At the PBE+D3(BJ) level, trigonal tellurium in #152 ([1-100]–[11-20] shear strain: +1.5%) (remark: without LO-TO splitting) shows an ω_max(Γ) of 128 1/cm. Measurements on unstrained Te (P3221) find a highest zone-centre phonon of 141 cm⁻¹ (Raman at room temperature).
According to rev-vdW-DF2, SiBr4 (silicon tetrabromide) in #14 (-0.75% strain applied along the [001] axis) (remark: doubtful) has a m_h* (harmonic average over directions) of 2.893 m0.
According to MACE-MPA-0+D3(BJ) (machine-learned potential), HgSO4 (mercuric sulfate) in #216 has a cell volume per atom of 26 Å^3/atom. When HgSO4 (Pmn21) is measured, the volume is 12.65 Å³/atom (diffraction).
According to MACE-MPA-0 (machine-learned potential), CoCuIr4O8 in #216 has a bulk elastic modulus of 146 GPa.